Computed values

LiF by PBE0 -> volume 8 Å3/atom; vs experiment: volume = 8.17 Å³/atom (diffraction)
monoclinic SnH₄ (space group C2/c) by HSE06 -> theoretical E_gap 6.0 eV
monoclinic ordered Rb₀.₄Na₀.₆N₃ (space group C2/m) by r2SCAN -> theoretical E_g (direct) 4.48 eV
orthorhombic LiNdGeO₄ (space group Pbcn) by HSE06 -> volume 12 Å3/atom; vs experiment: volume = 11.72 Å³/atom (diffraction)
orthorhombic Sr₂MgBi₂ (space group Ibam) by PBE -> total magnetic moment per atom 0.0 μB/atom
Li4CrS2Br3 (space group P-3m1) by r2SCAN -> E_f -1.5 eV/atom
rhombohedral CuNiMn₃O₈ (space group R3m), element: Li by the filling of voids (a learned potential's choice of filling) -> number of Li atoms inserted per formula unit 1
AuNbI6 (space group Cc) by r2SCAN+rVV10 -> total magnetic moment per atom 0.0 μB/atom
Li2SnTeO6 (space group Pnn2) by HSE06 -> theoretical E_g (direct) 4.21 eV; vs experiment: band gap = 4.0 eV
tetragonal ordered Hf₀.₅Zr₀.₅O₂ (space group I4̄m2) by r2SCAN -> theoretical E_g (direct) 4.85 eV
orthorhombic Dy₂O₂IBr (space group Pmma) by PBE -> mass density 6.05 g cm⁻³
tetragonal Sr₂Mn₂CuAs₂O₂ (space group I4̄m2) by r2SCAN -> total magnetic moment per atom 0.0 μB/atom